Simulation summary

Interstitial bromine in Ba₂Sc₂O₅ (Pbam) was studied in r2SCAN (remark: with one O atom pushed out of its site, with the framework broken), where its binding energy of a single interstitial Br atom equals -1.85 eV.
Within HSE06, AuPO₄ (gold(III) phosphate) (C2/c) is found to have a volume per atom of 14.7 Å³/atom.
AgMg2GaSe4 (I-42m) was studied in G₀W₀@r²SCAN, where its calculated electronic energy gap Eg in the G0W0 approximation equals 2.95 eV.
Bi₂In₃O₈ (C2/m) was studied in r2SCAN, where its elongation of the equilibrium crystal habit equals 1.04, its Wulff shape flatness equals 2.836, its relative area of the most exposed facet family in the Wulff construction equals 58 %, its area-weighted mean surface energy from the Wulff construction equals 0.47 J/m^2 and its E_f of a 5 nm nanoparticle equals -1.404 eV/atom.
La4Rh2Br3 (P-3m1) was studied in r²SCAN+rVV10, where its sliding barrier ΔE_slide equals 1.15 meV/Å^2 and its interlayer sliding barrier (at the harder gap if there are two) equals 1.15 meV/Å^2.
GaOsO₄ (I4₁md) was studied in r2SCAN, where its maximum on-site magnetic moment equals 1.18 μ_B, its spontaneous magnetization equals 0.00 T, its Fermi-level spin polarization magnitude equals 0.00 % and its energy advantage of parallel spin alignment over the best alternative arrangement equals -141 meV per magnetic atom.
Within r2SCAN, the (201̄) face of Ti₅Ta₂Nb₅ (C2/m) is found to have a surface energy γ of 2.24 J/m^2.
Within r²SCAN+U, quasi-harmonic to first order, tetragonal barium molybdate(VI) is found to have a directionally averaged coefficient of linear thermal expansion αL at room temperature from r2SCAN+U of 11.7 ppm/°C, a mean αL (r²SCAN+U, 300–1000 K) of 12.5 ppm/°C, a r2SCAN+U Grüneisen parameter γ at room temperature of 1.13 and a (∂p/∂T)_V (300 K, r2SCAN+U) of 2.16 MPa/K. As measured, it has a linear thermal expansion coefficient of 8.53 10⁻⁶/K (powder, 298 to 1273 K, high-temperature X-ray diffraction).
The (011) face of K₂Zn₃Se₄ (Ibam) was studied in r²SCAN+rVV10, where its surface energy γ equals 0.46 J/m^2.
Ca₆Sn₂NF (Fm3̄m) was studied in the study of doping limits (r²SCAN, against HSE06's band edges), where its n-type pinning energy below the CBM equals 0.04 eV, its E_pin(p-type) − E_VBM equals -0.94 eV and its lower of the two doping limits, each measured into the gap from its band edge equals -0.94 eV.
Within the study of doping limits (r²SCAN, against HSE06's band edges), BaCaAl₄O₈ (Imm2) is found to have an n-type pinning energy below the CBM of -0.02 eV.
Ca2Si5N8 (Cc) was studied in an estimate of Ce³⁺'s light (r²SCAN+U ΔSCF and a learned potential's force constants), where its Ce(III) luminescence Stokes shift (est.) equals 0.42 eV and its estimated bandwidth of each component of the Ce³⁺ emission doublet at room temperature equals 261 meV.
Within r2SCAN, BaLa2Fe2O7 (I4/mmm) is found to have a shear modulus of elasticity of 77 GPa and an elastic modulus (E) of 199 GPa.
The (100) face of Hf₂CoCuSn₂ (I4̄2d) (no spin) was studied in r2SCAN, where its surface energy γ equals 2.00 J/m^2.
Within r²SCAN+rVV10, ZnAlON (Pmn2₁) is found to have a total magnetic moment per atom of 0.00 μB per atom.
Within r2SCAN, the (101̄1) face of Ta₂SiC (P6₃/mmc) is found to have a surface energy γ of 2.35 J/m^2.
The (112) face of Ba₂BiInS₅ (Cmc2₁) was studied in r2SCAN, where its surface energy γ equals 0.56 J/m^2.
ZrZn (Pm-3m) was studied in r2SCAN, where its shear modulus of elasticity equals 53 GPa and its elastic modulus (E) equals 137 GPa.
Within r2SCAN, Nb₃Mo (P4/mmm) is found to have a bulk elastic modulus of 196 GPa. Experiment gives Nb0.75Mo0.25 (alloy, Im-3m) a bulk modulus of 188.8 GPa (298 K, ultrasonic pulse superposition).
The (001) surface of Ti2TaTl (P4/mmm) was studied in r2SCAN, where its r2SCAN molecular adsorption energy of H₂O equals -0.83 eV.
Within r2SCAN, Li₂Ag₂Ge (R3̄m) is found to have a density of 6.37 g/cm^3, a ΔE vs. competing phases of 53 meV atom⁻¹, a cohesion energy of 2.76 eV/atom and a Fermi-level density of states of 0.22 per eV per atom.
Within r²SCAN+rVV10, a neutral indium vacancy defect in Pr₂InTe (R3̄m) (In-rich) is found to have an E_form of 1.91 eV.
Y₆F (R3̄) (no spin) was studied in r2SCAN, where its volume per atom equals 28.5 Å³/atom.
Within r2SCAN, RhHf₇Zr₈O₃₂ (P1) is found to have an enthalpy of formation of -3.54 eV/atom.